Calculated properties

ZnCd₂Cl₆ in C2/m, no. 12, +0.8% isotropic strain within the (010) plane | PBE+D3(BJ) | calculated smallest valence-to-conduction band gap at the same k-point 3.715 eV
TiPbBa₂O₆ in Pmm2, no. 25, uniaxially strained by -2.4% along [100] | GGA-PBEsol | elastic strain energy 5.338 meV atom⁻¹ | σ_uniaxial (tensile > 0) -4.393 GPa
LiMoTa₂ in Fm-3m, no. 225, at the lattice parameters of Ta₂MoZn | PET-OMAD-S (machine-learned potential) | lowest zone-center optical phonon frequency (negative if imaginary) 109.3 cm-1
Mo₂Ti in Fmmm, no. 69, uniaxially strained by +1% along [010] | PET-OMAD-S (machine-learned potential) | atomic volume 15.4 Å3/atom
Mg₃O₂Se in P-3m1, no. 164 | GGA-PBE | ρ_calc 3.898 g/cm^3 | mean nearest-neighbor separation 2.305 angstrom | unit-cell edge length a 3.307 angstrom | unit-cell parameter c 8.269 angstrom | mean bond length between the Se site and its 6 nearest neighbours 2.596 angstrom
TiZr₅N₆ in C2/m, no. 12 | PET-OMat-S (machine-learned potential) | Hill-averaged shear modulus GH 128.9 GPa | Hill-averaged Young's modulus 327.4 GPa | Hill-averaged Poisson ratio 0.270 | polycrystalline longitudinal elastic wave velocity vl 7.695 km s⁻¹ | polycrystalline shear wave velocity 4.318 km s⁻¹ | Debye temperature derived from elastic moduli 628.9 K
ordered Hf₀.₅Zr₀.₂₅Ti₀.₂₅NBr, ultrathin sheet, biaxial strain ε∥ = +2.25% | LDA (remark: doubtful) | ionization potential 6.68 eV
Janus SnSSe | optB88-vdW | Hill-averaged shear modulus GH 19.16 GPa | Hill-averaged Young's modulus 48.44 GPa | second-order elastic constant C11 103.2 GPa | second-order elastic constant C12 28.96 GPa | second-order elastic constant C13 17.60 GPa
VInLi₂ in P6₃/mmc, no. 194, external pressure of 2 GPa | GGA-PBEsol | atomic volume 18.1 Å3/atom
HfSSe in P3m1, no. 156, under uniaxial strain of +2% in the [11-20] direction, other dimensions fixed | HSE | calculated smallest valence-to-conduction band gap at the same k-point 2.273 eV
TiNbO4 in I-4m2, -1.6% uniaxial strain along [110] | MACE-MPA-0 (machine-learned potential) | elastic strain energy 1.388 meV atom⁻¹ | σ_uniaxial (tensile > 0) -2.215 GPa
GaIn₆SbAs₆ in R3m, no. 160, external pressure of 1.5 GPa | r²SCAN | atomic volume 27.9 Å3/atom
LiNa₅S₆ in Amm2, no. 38 | GGA-PBEsol | unit-cell edge length a 5.209 angstrom | b-axis lattice constant 12.95 angstrom | unit-cell parameter c 7.505 angstrom | ρ_calc 2.062 g/cm^3 | mean nearest-neighbor separation 2.480 angstrom
Ga₂PBi in R3m, no. 160, uniaxially strained by -2% along [0001] | LDA | N(E) within ~0.2 eV of EF 0.110 states/eV per atom | elastic strain energy 3.148 meV atom⁻¹ | σ_uniaxial (tensile > 0) -2.133 GPa
MoHfN₂ in P-6m2, no. 187, external pressure of 3 GPa | MACE-MPA-0 (machine-learned potential) | lowest zone-center optical phonon frequency (negative if imaginary) 142.0 cm-1
ordered Mg₁.₅Zn₀.₅GeO₄ in R-3m, no. 166 | mBJ (remark: doubtful) | hole effective mass (harmonic mean over directions) 1.721 m_0
ordered KCl₀.₅Br₀.₅ in P4/mmm, no. 123 | r²SCAN | ρ_calc 2.384 g/cm^3 | mean nearest-neighbor separation 3.230 angstrom
CdI2-type IrTe₂ | rev-vdW-DF2 | atomic volume 25.7 Å3/atom; vs measured: IrTe2 (C2): volume = 23.77 Å³/atom (100 K, diffraction)
wurtzite GaN in P63mc | r²SCAN | second-order elastic constant C33 382.6 GPa | second-order elastic constant C44 98.35 GPa | Hill-averaged Poisson ratio 0.257 | empirically estimated Vickers hardness 17.45 GPa | polycrystalline longitudinal elastic wave velocity vl 7.625 km s⁻¹ | polycrystalline shear wave velocity 4.360 km s⁻¹; vs measured: C33 = 379 GPa (wurtzite), C44 = 105 GPa (single crystal, 300 K), Poisson's ratio = 0.183 (298 K), Knoop hardness = 10.8 GPa (wurtzite, 300 K), longitudinal speed of sound = 7.799 km/s (single crystal, average of measured single-crystal elastic constants), transverse speed of sound = 4.44 km/s (from the single-crystal elastic constants)
ordered In₀.₅Ga₀.₅P₀.₅Sb₀.₅ in R3m, no. 160, +1.5% isotropic strain within the (0001) plane | GGA-PBEsol (remark: without LO-TO splitting) | maximum zone-center phonon frequency (no LO-TO splitting) 327 cm-1
ordered Ga₀.₂Al₀.₈As in R3m, no. 160, +2.4% isotropic strain within the (0001) plane | GGA-PBE | unit-cell edge length a 4.155 angstrom | unit-cell parameter c 49.09 angstrom | ρ_calc 3.748 g/cm^3 | mean nearest-neighbor separation 2.487 angstrom | shortest bond length from As to its first coordination sphere 2.481 angstrom | longest center-to-vertex distance in the As coordination polyhedron 2.530 angstrom
CuF2, sheet, +2.4% biaxial strain in its plane | r²SCAN | ionization potential 8.05 eV
hexagonal WSi₂ in P6₄22, no. 181 | HSE | calculated Eg 0.48 eV; vs measured: WSi2 (hexagonal, P6222): band gap = 0.4 eV (film, from temperature dependence of resistivity, resistivity versus temperature)
Al₂NP in P3m1, no. 156 | GGA-PBEsol | second-order elastic constant C44 48.81 GPa | Hill-averaged Poisson ratio 0.293 | empirically estimated Vickers hardness 8.455 GPa | polycrystalline longitudinal elastic wave velocity vl 8.346 km s⁻¹ | polycrystalline shear wave velocity 4.513 km s⁻¹ | Debye temperature derived from elastic moduli 608.9 K